Calculated properties

According to PET-OMat-S (machine-learned potential), Fe2 Ni1 Pt1 [Pmm2] (remark: without LO-TO splitting) has a highest zone-center phonon frequency of 249 cm⁻¹. According to MACE-MPA-0 (machine-learned potential), Fe1 Mn2 O6 V1 [P4/mmm] (remark: without LO-TO splitting) has a highest zone-center phonon frequency of 692 cm⁻¹. At the PET-OMat-S (machine-learned potential) level, Co4 Ru1 Si10 [R-3m] (remark: without LO-TO splitting) shows a highest zone-center phonon frequency of 367 cm⁻¹. At the MACE-MPA-0 (machine-learned potential) level, luzonite-type In3GaAs4 [P-43m] (remark: without LO-TO splitting) shows a highest zone-center phonon frequency of 221 cm⁻¹. According to SevenNet-l3i5 (machine-learned potential), ordered PtGe0.25Si0.75 [R3] (cell parameters taken from Co4GeSi3) (remark: without LO-TO splitting) has a highest zone-center phonon frequency of 464 cm⁻¹. At the PET-OMAD-S (machine-learned potential) level, N3 W4 [I4/mmm] (remark: without LO-TO splitting) shows a highest zone-center phonon frequency of 639 cm⁻¹. At the Tersoff (force field) level, ordered Si0.5Ge0.5 [R3m] (+0.8% (0001) biaxial strain) (remark: without LO-TO splitting) shows a highest zone-center phonon frequency of 483 cm⁻¹. When Si0.5Ge0.5 (diamond-type random alloy, Fd-3m) is measured, the highest zone-centre phonon is 490 cm⁻¹ (film, 300 K, Raman scattering). At the DFT-PBE level, As1 Se4 Ta1 [Cmmm] (remark: without LO-TO splitting) shows a highest zone-center phonon frequency of 225 cm⁻¹. At the DFT-PBE level, Cs2 F3 Rb1 [I4/mmm] (+1.2% (110) biaxial strain) (remark: without LO-TO splitting) shows a highest zone-center phonon frequency of 180 cm⁻¹. At the DFT-r2SCAN level, rock-salt vanadium(II) oxide [Fm-3m] (remark: not the ground state; doubtful; without LO-TO splitting) shows a highest zone-center phonon frequency of 312 cm⁻¹. According to REBO (force field), an isolated sheet of MoS2 (molybdenum(IV) sulfide) (biaxial strain ε∥ = -2.4%) (remark: without LO-TO splitting) has a highest zone-center phonon frequency of 506 cm⁻¹. According to PBE+D3(BJ), ordered GaP0.5As0.5 [P3m1] (remark: without LO-TO splitting) has a highest zone-center phonon frequency of 359 cm⁻¹. According to DFT-PBEsol, hexagonal close-packed titanium (-1% (0001) biaxial strain) (remark: without LO-TO splitting) has a highest zone-center phonon frequency of 194 cm⁻¹. According to PET-OMat-S (machine-learned potential), CsCl-type BeNi (remark: without LO-TO splitting) has a highest zone-center phonon frequency of 487 cm⁻¹. According to DFT-PBE, ordered Ge0.5Si0.5O2 [I-4] (under biaxial strain of +2.25% in the (001) plane, other dimensions fixed) (remark: without LO-TO splitting) has a highest zone-center phonon frequency of 991 cm⁻¹. At the DFT-PBE level, Hf1 Se4 Si1 [Cmmm] (remark: without LO-TO splitting) shows a highest zone-center phonon frequency of 357 cm⁻¹. According to DFT-PBEsol, Ba2 O6 Sn1 Zr1 [P4/mmm] (remark: without LO-TO splitting) has a highest zone-center phonon frequency of 705 cm⁻¹. According to MACE-MPA-0 (machine-learned potential), Pb2 S2 Se1 Sn1 [I4mm] (remark: without LO-TO splitting) has a highest zone-center phonon frequency of 192 cm⁻¹. According to PET-MAD-S 1.6 (machine-learned potential), C3 Hf1 N3 Ti5 [Cm] (remark: without LO-TO splitting) has a highest zone-center phonon frequency of 713 cm⁻¹. According to PET-OMat-S+D3(BJ) (machine-learned potential), Ga4 S1 Se2 Te1 [P3m1] (remark: without LO-TO splitting) has a highest zone-center phonon frequency of 314 cm⁻¹. According to SevenNet-l3i5 (machine-learned potential), Na3NbO8 [I-42m] (remark: without LO-TO splitting) has a highest zone-center phonon frequency of 938 cm⁻¹. According to DFT-PBE, Rh (metallic rhodium) [P63/mmc] (remark: without LO-TO splitting) has a highest zone-center phonon frequency of 237 cm⁻¹. At the vdW-DF-cx level, ZrS2 [P-3m1] (remark: without LO-TO splitting) shows a highest zone-center phonon frequency of 326 cm⁻¹. When it is measured, the highest zone-centre phonon is 334 cm⁻¹ (1T trigonal, 300 K, micro-Raman spectroscopy). At the DFT-PBE level, Al2 Ga1 [I4/mmm] (remark: without LO-TO splitting) shows a highest zone-center phonon frequency of 272 cm⁻¹. According to LAK, Ge1 Hf1 O8 Si2 [Immm] (remark: without LO-TO splitting) has a highest zone-center phonon frequency of 938 cm⁻¹. At the PBE+D3 level, an isolated sheet of GaSe (gallium(II) selenide) (remark: without LO-TO splitting) shows a highest zone-center phonon frequency of 308 cm⁻¹. At the DFT-PBEsol level, NiAs-type molybdenum mononitride (+0.5% [0001] uniaxial strain) (remark: without LO-TO splitting) shows a highest zone-center phonon frequency of 577 cm⁻¹. According to DFT (LDA), As1 I1 Zn2 [R3m] (remark: without LO-TO splitting) has a highest zone-center phonon frequency of 276 cm⁻¹. At the PBE+D3(BJ) level, Pb2BrI3 [P3m1] (remark: without LO-TO splitting) shows a highest zone-center phonon frequency of 130 cm⁻¹. According to DFT-PBEsol, Al2 As1 Ga2 P3 [Pm] (remark: without LO-TO splitting) has a highest zone-center phonon frequency of 430 cm⁻¹. At the MACE-MPA-0 (machine-learned potential) level, Ga1 O3 Y1 [R3c] (remark: without LO-TO splitting) shows a highest zone-center phonon frequency of 642 cm⁻¹. According to PET-OMat-S (machine-learned potential), OsSb2 (osmium diantimonide) [Pnnm] (-1% [100] uniaxial strain) (remark: without LO-TO splitting) has a highest zone-center phonon frequency of 228 cm⁻¹.